1. tetragonal Al3P2As [I-4m2, tetragonal], +1% biaxial strain in the (001) plane: r²SCAN average volume per atom 21.5 Å³ per atom
2. tetragonal In4As2PSb [I-4, tetragonal], +2% biaxial strain in the (001) plane: sX-LDA average volume per atom 28.8 Å³ per atom
3. rhombohedral LiIrSe2 [R-3m, rhombohedral], +3% biaxial strain in the (11-20) plane: PBEsol average volume per atom 18.9 Å³ per atom
4. Ta4Nb4NiPd3 [I4mm], at 1.5 GPa: r2SCAN+SOC average volume per atom 16.4 Å³ per atom
5. HgI [I4/mmm]: rVV10 average volume per atom 40.8 Å³ per atom [observed: volume 34.92 Å³/atom (150 K, diffraction)]
6. B2 RuHf [Pm-3m, cubic]: PET-OMAD-S (machine-learned potential) average volume per atom 16.5 Å³ per atom [observed: volume 16.90 Å³/atom (diffraction)]
7. monoclinic Rb2SnZn2Te4 [C2/m, monoclinic]: r2SCAN+SOC average volume per atom 34.6 Å³ per atom
8. cubic MgIn3 [Pm-3m, cubic]: mBEEF average volume per atom 24.2 Å³ per atom